{"formula": "rhombohedral La2NiOsO6", "sg": "R-3, No. 148", "xc": "hybrid DFT (HSE06)", "sizes of the largest moments within atomic spheres (Ni) [μB]": 1.69, "sizes of the largest moments within atomic spheres (Os) [μB]": 1.00}
{"formula": "rhombohedral ScWF6", "sg": "R-3, No. 148", "xc": "hybrid DFT (HSE06)", "sizes of the largest moments within atomic spheres (W) [μB]": 1.51}
{"formula": "Pr6RuBr10", "sg": "P-1", "xc": "hybrid DFT (HSE06)", "remark": "4f moments left out", "sizes of the largest moments within atomic spheres (Ru) [μB]": 0.23, "sizes of the largest moments within atomic spheres (Pr) [μB]": 0.10}
{"formula": "orthorhombic K2Rh3S4", "sg": "Fmmm, No. 69", "xc": "hybrid DFT (HSE06)", "sizes of the largest moments within atomic spheres (Rh) [μB]": 0.72, "sizes of the largest moments within atomic spheres (S) [μB]": 0.12}
{"formula": "tetragonal CsMnF4", "sg": "P4/n, No. 85", "xc": "hybrid DFT (HSE06)", "sizes of the largest moments within atomic spheres (Mn) [μB]": 3.28, "observed": "ordered moment 4 μB (for Mn, 2.2 K, neutron powder diffraction)"}
{"formula": "tetragonal SrVO3", "sg": "I4/mcm, No. 140", "xc": "hybrid DFT (HSE06)", "sizes of the largest moments within atomic spheres (V) [μB]": 0.76}
{"formula": "cubic K3FeF6", "sg": "Fm-3m, No. 225", "xc": "hybrid DFT (HSE06)", "sizes of the largest moments within atomic spheres (Fe) [μB]": 4.12}
{"formula": "monoclinic NiIBr4", "sg": "C2/c, No. 15", "xc": "hybrid DFT (HSE06)", "sizes of the largest moments within atomic spheres (Ni) [μB]": 1.55, "sizes of the largest moments within atomic spheres (I) [μB]": 0.25}
{"formula": "cubic KLaFeAmO6", "sg": "F-43m, No. 216", "xc": "hybrid DFT (HSE06)", "sizes of the largest moments within atomic spheres (Am) [μB]": 4.14, "sizes of the largest moments within atomic spheres (Fe) [μB]": 3.91}
{"formula": "tetragonal CeIrSiH", "sg": "P4/nmm, No. 129", "xc": "hybrid DFT (HSE06)", "sizes of the largest moments within atomic spheres (Ce) [μB]": 0.94}
{"formula": "Co3B7O13I", "sg": "R3c", "xc": "hybrid DFT (HSE06)", "sizes of the largest moments within atomic spheres (Co) [μB]": 2.60}
{"formula": "orthorhombic Ca2BiCrO6", "sg": "Cmc2_1, No. 36", "xc": "hybrid DFT (HSE06)", "sizes of the largest moments within atomic spheres (Cr) [μB]": 0.80}